Calculated properties

Q: What does DFT (PBEsol) give for orthorhombic Al7CoTi4 (space group Pmmm) (remark: not the ground state)?
A: The volume is 15.1 Å³ per atom.

Q: What does MACE-MPA-0 (machine-learned potential) give for orthorhombic Li4Mg2SiSn (space group Cmm2) (under uniaxial strain of -1% in the [001] direction)?
A: The energy relative to the unstrained cell is 0.145 meV/atom and the uniaxial stress, positive in tension is -0.277 GPa.

Task: estimate the r2SCAN meta-GGA result for orthorhombic Al3As2P (space group Imm2) (remark: doubtful).
Answer: electron effective mass 0.32 electron masses

Q: What does rigid-ion Morse (force field) give for 2H-cuprous aluminate (+1.2% equibiaxial strain in (0001))?
A: The energy relative to the unstrained cell is 3.321 meV/atom and the mean in-plane stress, positive in tension is 4.399 GPa.

Task: estimate the DFT (PBE) result for rhombohedral Al4As2InP3 (space group R3m) (+2.4% biaxial strain parallel to (0001), zero out-of-plane strain).
Answer: mean distance to the nearest neighbour 2.444 Å, shortest distance from As to its first shell of neighbours 2.499 Å and longest distance from As to its first shell of neighbours 2.688 Å

Q: What does DFT (PBEsol) give for CoFeB (space group Ima2) (-0.8% biaxial strain in the (001) plane)?
A: The magnetic moment is 0.95 μB per atom.

Q: What does HSE06 hybrid DFT give for a two-dimensional crystal of HfSe8Sn2Zr (ε_xx = +2.4%, other strain components zero, x ∥ shortest lattice vector)?
A: The ionization energy is 6.44 eV.

Q: What does HSE06@PBE give for rhombohedral MgS2Sr (space group R-3m)?
A: The computed band gap is 3.62 eV.

Task: estimate the MACE-MPA-0 (machine-learned potential) result for tetragonal AsBrNi2 (space group P-4m2).
Answer: volume 19.0 Å³ per atom

Task: estimate the r2SCAN meta-GGA result for Au2ZnSiS4 (space group I-42m).
Answer: electron effective mass 0.15 electron masses

Q: What does TPSS give for a two-dimensional crystal of CrGeTe3?
A: The hole mass (harmonic mean over directions) is 0.223 m_e and the largest spin moment on one atom is 3.113 μB.

Task: estimate the PBE+D3(BJ) result for trigonal Bi2CuScSe5 (space group P3m1).
Answer: volume 24.8 Å³ per atom

Q: What does r2SCAN meta-GGA give for tetragonal AlHf2LiO6 (space group P4/mmm) (remark: doubtful)?
A: The hole mass (harmonic mean over directions) is 1.903 m_e.

Q: What does Tersoff (force field) give for 51R-SiC (space group R3m) (+0.75% uniaxial strain along [0001])?
A: The volume is 10.1 Å³ per atom.
When unstrained SiC (51-layer polytype, R3m) is measured, the volume is 10.34 Å³/atom (diffraction).

Task: estimate the AM05 result for cubic Ni2O4Zn (space group Fd-3m) (alternating spin-up and spin-down (001) planes) (remark: doubtful: it includes the strain energy of another functional's geometry).
Answer: energy relative to the ferromagnetic start 25.35 meV per Ni atom

Task: estimate the PET-OMat-S (machine-learned potential) result for tetragonal AlLa2MnO6 (space group P4/mmm).
Answer: elastic constant C44 102.1 GPa

Task: estimate the r2SCAN meta-GGA result for trigonal ordered Ta0.25Nb0.75Co2 (space group P3m1) (moments aligned ferromagnetically) (remark: doubtful).
Answer: magnetic moment 0.85 μB per atom

Task: estimate the DFT (PBE) result for monoclinic LuO8ScTa2 (space group C2) (remark: without LO-TO splitting).
Answer: highest zone-center phonon 791 cm⁻¹

Q: What does DFT-LDA give for SnZnO2 (space group P21/m)?
A: The electron effective mass is 0.39 electron masses.

Q: What does DFT (PBE) give for trigonal CMnN2Ti2 (space group P3m1)?
A: The magnetic moment is 0.26 μB per atom.

Task: estimate the DFT (PBEsol) result for InGaAs2 (space group P3m1).
Answer: lowest optical phonon at the zone centre (negative if imaginary) 44.43 cm⁻¹

Task: estimate the r2SCAN meta-GGA result for hexagonal ferrous sulfide (space group P6_3mc) (remark: doubtful: it includes the strain energy of another functional's geometry).
Answer: energy relative to the P63/mmc structure 46.42 meV/atom

Task: estimate the DFT (PBE) result for zinc-blende GaAs (space group F-43m).
Answer: volume 23.8 Å³ per atom
In experiments on it, the volume is 22.59 Å³/atom (diffraction).

Task: estimate the PET-OMat-S (machine-learned potential) result for rhombohedral BiGaIn2Se6 (space group R3).
Answer: volume 26.9 Å³ per atom

Q: What does DFT (PBEsol) give for a sheet of Sn2SO (-2% biaxial strain in its plane)?
A: The mean distance to the nearest neighbour is 2.264 Å, the height between the outermost atoms is 2.821 Å, the shortest distance from S to its first shell of neighbours is 2.565 Å and the longest distance from S to its first shell of neighbours is 2.613 Å.

Q: What does DFT (PBEsol) give for trigonal C3NbTa2 (space group P-3m1)?
A: The elastic constant C33 is 579.4 GPa, the elastic constant C44 is 269.4 GPa, the Poisson's ratio (Hill average) is 0.224, the longitudinal speed of sound in a polycrystal is 7.188 km/s, the transverse speed of sound in a polycrystal is 4.289 km/s and the elastic Debye temperature is 636.1 K.

Task: estimate the DFT (PBEsol) result for trigonal Lu2O9Sc3Y (space group P3m1).
Answer: electron effective mass 1.36 electron masses

Q: What does DFT (PBE) give for monoclinic cadmium metasilicate (space group C2/m)?
A: The volume is 11.2 Å³ per atom.
Measurements on CdSiO3 (P21/c) find a volume of 12.62 Å³/atom (293 K, diffraction).

Task: estimate the PET-OMAD-S (machine-learned potential) result for trigonal C2SiTa (space group P3m1) (P3m1 chemical order, 38% hetero-pairs).
Answer: energy relative to the P3m1 order with 25% unlike pairs 27.64 meV/atom

Task: estimate the PET-OMat-S+D3(BJ) (machine-learned potential) result for B20 cobalt monosilicide (+2.4% equibiaxial strain in (111)).
Answer: lowest optical phonon at the zone centre (negative if imaginary) 179.4 cm⁻¹

Q: What does DFT (PBEsol) give for monoclinic Bi3InSeTe5 (space group Cm)?
A: The formation energy is -0.25 eV per atom.

Task: estimate the HSE06@PBE result for monoclinic GeHfO7Y2 (space group Cm) ([010] axis strained by +1.6%, remaining dimensions unchanged).
Answer: computed band gap 6.00 eV